First-principles data

crystal, symmetry, case, functional, remark, result, lab value
NiAu3InBi, #156, -, WC, -, DOS within ~0.2 eV of E_F 0.376 states/eV per atom, -
MnOBr, #59, -, HSE06, -, calculated band gap 0.00 eV, -
ordered W0.75Mo0.25O3, #107, +2.4% uniaxial strain along [100], PBEsol, doubtful: two programs disagree under PBEsol, reflectance R at λ = 589 nm 23.40 %; RI at 589 nm 2.770; extinction coefficient k at 589 nm 0.501, -
K2InBiBr6, #146, -, PBEsol, -, average electron effective mass 0.45 mₑ, -
Ca5In4Sn, #123, -, r2SCAN-L, -, DOS within ~0.2 eV of E_F 0.480 states/eV per atom, -
NiAs-type niobium monosulfide, -, -, LDA, -, average volume per atom 15.0 Å^3/atom, volume = 15.42 Å³/atom (diffraction)
NbCo4Mo, #12, -, PBEsol+SOC, -, DOS within ~0.2 eV of E_F 1.402 states/eV per atom; largest on-site spin moment 0.844 μB; largest magnitude of the atomic orbital moment μ_L 0.057 μB, -
thallium hexafluoroantimonate, #166, started as R-3m, PET-MAD-S 1.6 (machine-learned potential), -, c44 5.20 GPa; Poisson's ratio (Voigt–Reuss–Hill average) 0.302; polycrystalline longitudinal elastic wave velocity v_l 2.432 km/s; polycrystalline transverse sound velocity 1.295 km/s; elastic Debye temperature θ_D 168.1 K, -
Li2BeSiTe4, P1, +3% biaxial strain in the (001) plane, HSE06, doubtful, directionally averaged hole effective mass (harmonic mean) 0.619 mₑ, -
hafnium tritelluride, #129, -, r2SCAN, -, E_f -0.28 eV/atom, -
ordered P4Se0.5S2.5, #12, -, r2SCAN+D3(BJ), -, density 3.044 g/cc; avg. NN distance r_NN 2.299 Å; unit cell dimension a 26.52 Å; unit-cell parameter b 3.374 Å; c-axis lattice parameter 5.949 Å; lattice parameter β (conventional cell) 93.08 degrees, -
ordered Hf0.75Ti0.25O2, #115, on the lattice of Hf3ZrO8, PBEsol, doubtful, directionally averaged hole effective mass (harmonic mean) 1.480 mₑ, -
ordered GaTe0.25Se0.75, #6, -, HSE06+D3, -, average volume per atom 26.6 Å^3/atom, -
CdSb2SeSCl2, #8, -, PBEsol, -, average volume per atom 25.7 Å^3/atom, -
GeSbTe3, #11, -, r2SCAN+rVV10, -, average volume per atom 30.4 Å^3/atom, -
La3Te4, I-43d, -, PBEsol, -, average volume per atom 30.9 Å^3/atom, volume = 31.79 Å³/atom (diffraction)
InCdSb, #160, -, HSE06, -, DOS within ~0.2 eV of E_F 0.381 states/eV per atom, -
carbon dioxide-III, -, -, PBEsol+D3, doubtful: the differences between the cells may be largely numerical noise or rounding, average electron effective mass 1.64 mₑ, -
RuCu3Ga5, I-4m2, -, rMS-RPBEl, -, DOS within ~0.2 eV of E_F 0.443 states/eV per atom, -
Pd5AuIn4, #71, -, r2SCAN, -, density 10.40 g/cc; avg. NN distance r_NN 2.720 Å; unit cell dimension a 3.644 Å; unit-cell parameter b 8.573 Å; c-axis lattice parameter 12.15 Å; In-site bond distance averaged over the first neighbor shell 2.761 Å, -
Fe7Sn, #139, -, BEEF-vdW, -, E_f 0.03 eV/atom, -
Tl4WO5, I4, -, SevenNet-l3i5 (machine-learned potential), doubtful, bulk modulus 28 GPa, -
Y2ScZn6Al6, Fmmm, +1.2% uniaxial strain along [001], HISS, -, calculated band gap 0.00 eV, -
TiHf2TaO8, C222, -, HSE06, not the ground state, magnetic moment per atom 0.08 μ_B/atom, -
cesium uranate, #139, +2.25% biaxial strain in the (001) plane, r2SCAN, -, average volume per atom 21.3 Å^3/atom, -
Mg2BiSbO6, #148, -, MACE-MPA-0 (machine-learned potential), -, Voigt–Reuss–Hill shear modulus 68.46 GPa; polycrystalline Young's modulus (Hill) 176.4 GPa; c11 252.6 GPa; c12 104.7 GPa; c13 84.20 GPa; c33 210.1 GPa, -
ordered AlP0.2Sb0.8, #160, -, HSE06, -, unit cell dimension a 4.264 Å; c-axis lattice parameter 52.33 Å; density 3.948 g/cc; avg. NN distance r_NN 2.574 Å; shortest Al–neighbor distance in the first coordination shell 2.375 Å; maximum distance from Al to its first-shell neighbors 2.666 Å, -
Rb3K3Cd6AsP5, P31m, -, PBEsol, -, calculated band gap 0.20 eV, -
Pt3PdS8, #166, -, BEEF-vdW, -, E_f -0.32 eV/atom, -
MgZnSe2, Pmc21, -, HSE06, -, average electron effective mass 0.17 mₑ, -
nevskite (bismuth monoselenide), -, -1.5% uniaxial strain along [1-100], vdW-DF3-opt1, -, energy difference ΔE with respect to the unstrained lattice 0.971 meV per atom; uniaxial tensile stress (negative in compression) -0.740 GPa, -
La3Se4, #166, -, rVV10, -, average volume per atom 32.1 Å^3/atom, La3Se4 (I-43d): volume = 26.56 Å³/atom (diffraction)